{"compound": "rock-salt HfC", "system": "(1 1 0) face, 8.1 Å film", "method": "DFT (LDA)", "work function [eV]": 4.0, "experiment": "HfC (Fm-3m): work function 3.47 eV (298 K)"}
{"compound": "Fe₂CoAl", "space_group": "P4/mmm", "system": "(1 1 0) face, 7.7 Å film", "method": "BLYP", "work function [eV]": 4.0}
{"compound": "Nb", "system": "(111) film, about 8 Å thick, with Mo for the outermost Nb", "method": "DFT (r2SCAN)", "work function [eV]": 4.2}
{"compound": "MnFe₆", "space_group": "C2/m", "system": "(0 0 1) face, 7.2 Å film", "method": "DFT-PBEsol", "remark": "doubtful", "work function [eV]": 4.6}
{"compound": "Fe₂Ni", "space_group": "P-3m1", "system": "(10-10) face, 7.0 Å film", "method": "DFT-PBE", "work function [eV]": 4.7}
{"compound": "MoReS₄", "space_group": "Cm", "system": "isolated sheet, 1 layer", "method": "optB88-vdW", "work function [eV]": 4.8}
{"compound": "dhcp Al", "system": "(0001) face, 11.7 Å film", "method": "PW91", "work function [eV]": 4.1, "experiment": "Al (fcc, Fm-3m): work function 4.08 eV"}
{"compound": "W₂CO", "space_group": "P3m1", "system": "(11-20) face, 4.4 Å film", "method": "DFT-PBEsol", "work function [eV]": 3.6}
{"compound": "LiOsO₃", "space_group": "R-3c", "system": "(11-20) face, 10.2 Å film", "method": "DFT-PBE", "work function [eV]": 5.3}
{"compound": "BaPd2SbBi", "space_group": "Pmm2", "system": "(010) surface, 17.1 Å film", "method": "DFT-PBE", "work function [eV]": 3.7}
{"compound": "TlBiTe₂", "space_group": "R-3m", "system": "(10-10) face, 4.0 Å film", "method": "HSE03", "work function [eV]": 5.1}
{"compound": "ZrWC2", "system": "(11-20) film, about 9 Å thick (on the ordered crystal's own axes)", "method": "DFT (r2SCAN)", "work function [eV]": 3.9}
{"compound": "Au", "system": "(1 1 1) face, 7.1 Å film", "method": "DFT-PBE", "work function [eV]": 5.2, "experiment": "work function 5.31 eV ((111) face)"}
{"compound": "ZrIr3", "system": "(111) film, about 9 Å thick, with Al for the outermost Ir", "method": "DFT-PBE", "work function [eV]": 4.0}
{"compound": "orthorhombic PtSi", "system": "(0 0 1) face, 9.0 Å film", "method": "DFT-PBE", "work function [eV]": 4.8, "experiment": "PtSi (Pnma): work function 4.97 eV"}
{"compound": "AgCoNiAl₃", "space_group": "P3m1", "system": "(11-20) face, 8.4 Å film", "method": "DFT-PBE", "work function [eV]": 4.7}
{"compound": "MoSeTe", "space_group": "P2₁/m", "system": "isolated sheet, 2 layers", "method": "PBE+D3(BJ)", "work function [eV]": 4.7}
{"compound": "CuBiOTe", "space_group": "P4/nmm", "system": "(1 0 0) face, 4.0 Å film", "method": "DFT-PBEsol", "work function [eV]": 3.7}
{"compound": "PdNiSi₂", "space_group": "Pmn2₁", "system": "(1 0 0) face, 10.2 Å film", "method": "DFT-PBEsol", "work function [eV]": 4.8}
{"compound": "Mo₅As₄", "space_group": "I4/m", "system": "(1 1 0) face, 6.8 Å film", "method": "DFT-PBEsol", "work function [eV]": 4.3}
{"compound": "L12 ScPt₃", "system": "(1 1 1) face, 4.6 Å film", "method": "DFT (r2SCAN)", "work function [eV]": 4.8}
{"compound": "YNi", "system": "(001)-cut slab, about 11 Å thick", "method": "DFT-PBE", "work function [eV]": 3.1}
{"compound": "NiCu₅", "space_group": "C2/m", "system": "(1 0 0) face, 8.2 Å film", "method": "optB88-vdW", "work function [eV]": 5.1}
{"compound": "CaF2-type NiSi₂", "system": "(1 1 1) face, 12.6 Å film", "method": "DFT-PBEsol", "work function [eV]": 4.6, "experiment": "NiSi2 (Fm-3m): work function 5.03 eV"}